DFT results

PBEsol predicts that orthorhombic intermetallic MoFeNi$_{2}$ (space group Pmmm, No. 47) has a DOS within ~0.4 eV of E$_{F}$ of 0.986 states/eV per atom and a maximum site-projected spin moment of 2.256 Bohr magnetons.
r2SCAN gives zinc-blende SiGe a bulk modulus B$_{0}$ of 87 GPa.
PBEsol gives CuPt-ordered InGaAs2 (space group R3m) (-1% biaxial strain in the (0001) plane) (remark: without LO-TO splitting) a highest phonon wavenumber at q = 0 (without LO–TO splitting) of 248 1/cm.
vdW-DF-cx gives trigonal Ga$_{4}$Te$_{3}$Se (space group P3m1, No. 156) (remark: doubtful: it includes the strain energy of another functional's geometry) a ΔE$_{f}$ of -0.4 eV per atom.
PBE gives AuScO3 (space group C2/c) a ⟨d$_{NN}$⟩ (Sc site, 4-fold coordination) of 2.106 Å.
r2SCAN gives tetragonal zinc cadmium lead oxide ZnCdPbO$_{3}$ (space group P4mm, No. 99) a computed VBM–CBM gap of 0.0 eV.
PET-OMAD-S (machine-learned potential) gives Cs2Sn4Cl5Br5 (space group Cm) a bulk modulus B$_{0}$ of 13 GPa.
PBE predicts that orthorhombic zirconium hafnium oxide ZrHf$_{3}$O$_{8}$ (space group C222, No. 21) has a volume of 14 A^3/atom.
PBEsol gives Al3NiN (space group Pm-3m) a volume of 12 A^3/atom.
HSEsol predicts that rhombohedral hafnium oxide Hf$_{8}$O$_{13}$ (space group R$\bar{3}$, No. 148) (in the unit cell of Ti$_{8}$O$_{13}$) has a computed VBM–CBM gap of 0.6 eV.
r2SCAN+D3(BJ) predicts that orthorhombic niobium tungsten molybdenum sulfide Nb$_{2}$WMoS$_{8}$ (space group Pmm2, No. 25) has a volume of 19 A^3/atom.
PET-OMat-S+D3(BJ) (machine-learned potential) predicts that rhombohedral Sb$_{2}$Se$_{2}$Te (space group R3m, No. 160) has a wavenumber of the lowest-lying optical phonon at the Brillouin zone centre (negative if imaginary) of 49.57 1/cm.
PBE+D3(BJ) predicts that Al2AsSbO8 (space group P222) (on the lattice of Al2AsPO8) has a ⟨d$_{NN}$⟩ of 1.775 Å and a ⟨d$_{NN}$⟩ (Sb site, 4-fold coordination) of 1.895 Å.
PBE predicts that rock-salt HgTe has a volume of 29 A^3/atom. When HgTe (F-43m) is measured, the volume is 33.70 Å³/atom (diffraction).
GW (G0W0 from PBE) predicts that trigonal aluminum indium nitride Al$_{2}$InN$_{3}$ (space group P$\bar{3}$m1, No. 164) ((0001) plane strained biaxially by +2%) has a computed lowest direct band-gap energy E$_{dir}$ of 3.216 eV.
LDA gives beta-Co a magnetic moment per atom of 1.6 μ_B/atom. In the lab, it shows a saturation moment per atom of 1.7 μB (fcc, bulk phase value).